First-principles data

crystal; space group; case; method; remark; result; measured
SnVS3Se; #6; in the TaSnS3Se lattice; EV93; -; "density of states N(E) averaged over approximately EF ± 0.2 eV 0.351 states/eV per atom; spin polarisation near the Fermi level 83.26 %; highest spin magnetic moment among all atomic sites 1.207 μB"; -
SnAuAg2; #123; -; MACE-MPA-0 (machine-learned potential); -; frequency of the lowest Γ-point optical mode (negative values denote imaginary frequencies) 49.26 cm⁻¹; -
Mn3Ge; #221; -; PBEsol+DMFT; -; "largest screened d-shell local moment in the paramagnetic phase 1.921 μB; maximum instantaneous local moment of a d shell 2.611 μB"; -
In6AsSb5; #25; -; r2SCAN meta-GGA; -; calculated Eg 0.00 eV; -
W2NiCoP4; #164; at 1.5 GPa; PBEsol+DMFT; -; calculated Eg 0.00 eV; -
Mg4BaGeSi2; #123; -; DFT (PBEsol); -; frequency of the lowest Γ-point optical mode (negative values denote imaginary frequencies) 91.83 cm⁻¹; -
SnNiCu2; #123; -; AM05; -; calculated Eg 0.00 eV; -
BaNi2Si; Pmmn; -; HSE06 hybrid DFT; doubtful: it includes the strain energy of another functional's geometry; formation energy -0.48 eV per atom; -
Pb2FeC6N6; #147; -; DFT-LDA; -; average electron effective mass 1.41 mₑ; -
beta-SnS; Cmcm; -1% biaxial strain in the (010) plane; r2SCAN meta-GGA; -; volume 24.3 Å^3/atom; unstrained SnS (Pnma): volume 24.31 Å³/atom (diffraction)
Mn2Co4AlGe; R-3m; -; optB88-vdW; -; "density of states N(E) averaged over approximately EF ± 0.2 eV 0.390 states/eV per atom; spin polarisation near the Fermi level 94.29 %; highest spin magnetic moment among all atomic sites 2.809 μB"; -
Fe2S3; #12; -; PET-OMat-S (machine-learned potential); -; formation energy -0.27 eV per atom; -
Cu2Ir3Ho; #191; in the HoCo3Cu2 lattice; BLYP+U; -; "density of states N(E) averaged over approximately EF ± 0.2 eV 0.785 states/eV per atom; spin polarisation near the Fermi level 0.74 %; highest spin magnetic moment among all atomic sites 3.918 μB"; -
Nb3LiO8; #14; -; r2SCAN meta-GGA; without LO-TO splitting; highest phonon wavenumber at q = 0 (without LO–TO splitting) 902 cm⁻¹; -
Ni3FeY4; #139; -; SevenNet-l3i5 (machine-learned potential); -; bulk modulus 78 GPa; -
TiMg2O4; #74; at 8 GPa; rigid-ion Morse (force field); -; volume 10.4 Å^3/atom; -
CaCd2P2; P-3m1; +2% biaxial strain in the (0001) plane; DFT (PBEsol); -; "lattice parameter a 4.337 Å; c 6.835 Å; mass density 4.875 g/cm³; mean nearest-neighbor separation 2.707 Å; shortest Cd nearest-neighbour distance 2.637 Å; longest Cd–neighbour distance in the first coordination sphere 3.156 Å"; "unstrained CaCd2P2 (CaAl2Si2 type, P-3m1): density 4.87 g/cm³ (X-ray density, X-ray diffraction); unstrained CaCd2P2 (P-3m1): a = 4.277, c = 7.031 Å (diffraction)"
Mo3Nb2Ta; #10; -; PET-MAD-S 1.6 (machine-learned potential); -; volume 16.8 Å^3/atom; -
Cd2Mn2SSe3; P1; -; r2SCAN meta-GGA; -; "lattice parameter a 4.182 Å; unit-cell edge length b 6.855 Å; c 7.277 Å; mass density 4.805 g/cm³; mean nearest-neighbor separation 2.524 Å; shortest S nearest-neighbour distance 2.454 Å"; -
InCoSr; #62; -; HSE06 hybrid DFT; -; bulk modulus 49 GPa; -
MgTe; #136; under uniaxial strain of +1% in the [100] direction; TASK; -; median of the energy distribution of optical transitions 7.208 eV; -
tetragonal zircon VBiO4; -; +1.6% biaxial strain parallel to (100); DD-r2SCANH; -; calculated Eg 4.32 eV; -
Mg2Cu; Fm-3m; -; CHGNet 0.3.0 (machine-learned potential); -; bulk modulus 41 GPa; -
SnCu2SrSb2; #164; -; DFT (PBEsol); -; bulk modulus 57 GPa; -
Ga4NP2As; #156; at 7.5 GPa; r2SCAN meta-GGA; -; density of states N(E) averaged over approximately EF ± 0.2 eV 0.044 states/eV per atom; -
Ni2BiF9; #150; -; DFT (PBEsol); -; formation energy -1.82 eV per atom; -
Ni7Ta; #225; -; OFR2; -; net spin moment 0.23 Bohr magnetons per atom; -
PdBaO3; #186; -; r2SCAN meta-GGA; -; volume 15.1 Å^3/atom; -
GaNiCoTa; #111; -; HSE06 hybrid DFT; -; calculated Eg 0.00 eV; -
SiO2; C2/m; -; r2SCAN meta-GGA; -; calculated smallest valence-to-conduction band gap at the same k-point 6.891 eV; SiO2 (P42/mnm): optical gap 8.75 eV (single crystal, 290 K, optical absorption threshold)
ZrCu2Cs2Te4; #21; -; MS1; doubtful: it includes the strain energy of another functional's geometry; formation energy -0.81 eV per atom; -
C5H5I3GaN; #14; -; rVV10; -; "mass density 3.118 g/cm³; mean nearest-neighbor separation 1.467 Å; lattice parameter a 7.079 Å; unit-cell edge length b 16.66 Å; c 10.85 Å; β angle of the conventional unit cell 118.1 deg"; a = 23.845, b = 8.523, c = 22.345 Å (single crystal, 123 K, single-crystal X-ray diffraction, on the paper's own axes)